DFT results

zinc blende magnesium telluride, under uniaxial strain of +1% in the [001] direction / DFT-r2SCAN / volume: 33.9 A^3/atom [measured: unstrained MgTe (P63mc): volume = 33.00 Å³/atom (diffraction)]